Calculated properties

Ca2Au3In4Si2 (space group Cmmm, #65) by r²SCAN → elastic shear modulus 27 GPa, E 71 GPa
scheelite-type SrMoO4 (space group I41/a, #88), element: O, hole: whole by r2SCAN, with a whole hole → O K-edge E0 (first inflection, FCH) 530.9 eV, position of the lowest-energy peak in the oxygen K-edge X-ray absorption spectrum calculated with a full 1s core hole 531.3 eV, full-core-hole (FCH) O 1s photoabsorption cross section at the lowest-energy peak 1.237 Mb, energy of the strongest O K-edge peak (full core hole) 531.3 eV
Ba2ZnN2 (space group I4/mmm), (101) surface by r2SCAN+rVV10 → surface formation energy 0.74 J m-2
BeZnGe2As4 (space group I-4, #82) by r²SCAN → cell volume per atom 21.1 Å^3/atom
SbSe2 (space group C2/m), gap: HSE06, wavelength: 589, thickness: 500 by an independent-particle absorption spectrum (r2SCAN, shifted to HSE06's gap) → theoretical absorption onset offset E_onset − Eg 0.18 eV, refractive index n (λ = 589 nm) 4.65, birefringence at a wavelength of 589 nm 1.597
B2 MnZn (space group Pm-3m, #221), (210) surface by r²SCAN → surface formation energy 1.62 J m-2
Zn3Se2S (space group Cc, #9) by strained cells' stresses (r2SCAN) → longitudinal elastic stiffness given to AMSET 114 GPa
Sc12Ni6Bi (space group Im-3) by r2SCAN, from the optical spectrum → ħω_p (Drude) 1.73 eV
Ti3P (space group P42/n, #86), (310) surface by r²SCAN → surface formation energy 2.15 J m-2
Li3VS4 (space group P-43m) by r²SCAN → elastic shear modulus 7 GPa, E 17 GPa
monoclinic CaC2-III by r2SCAN+rVV10 → cell volume per atom 16.0 Å^3/atom; vs expt.: CaC2 (P-1): volume = 16.32 Å³/atom (diffraction)
Sc5GeTe4 (space group C2/m, #12) by r2SCAN+rVV10 → bandwidth of hyperbolic dispersion 0.00 eV, CIELAB chroma 2, L* 64.5, CIELAB red–green component -1, colour coordinate b* 1, lowest plasma energy ħω_p over all polarisations 2.52 eV
Zr2AlSi2 (space group Immm, #71) by G0W0 from r2SCAN → inelastic lifetime τ of 2 eV electrons in the G0W0 approximation 8.8 fs, inelastic mean free path of electrons at 2 eV from one-shot GW 4.6 nm, inelastic mean free path of electrons at 5 eV from one-shot GW 1.0 nm, G0W0 quasiparticle lifetime of holes 2 eV below the Fermi level 13.2 fs, G0W0 hole inelastic mean free path at 2 eV 4.3 nm
hexagonal MgB2 by r²SCAN → bulk modulus 153 GPa; vs expt.: bulk modulus = 143.9 GPa (ceramic, resonant ultrasound spectroscopy)
MgAl2GeN4 (space group I-42m) by HSE → HSE06 frequency of the strongest IR mode 650 cm^-1, maximum IR mode intensity calculated with HSE06 4198 km/mol per formula unit, total IR intensity per unit volume (HSE06) 87.37 km/mol per Å³, HSE06 IR intensity ratio I_max/ΣI 55 %, frequency of the highest optical mode at Γ calculated with the HSE06 hybrid functional, neglecting LO–TO splitting 751 cm^-1
Fe5Pt (space group Cmmm, #65) by r²SCAN → ωp,mid/ωp,max (principal values) 0.99, solar absorption efficiency of a flat surface 35 %, visible light transmittance of a film 10 nm thick 25 %, plasmonic FOM (−Re ε/Im ε) at 633 nm 0.28, optical reflectivity at a wavelength of 633 nm 59 %, reflectance difference between polarizations at 633 nm 3 points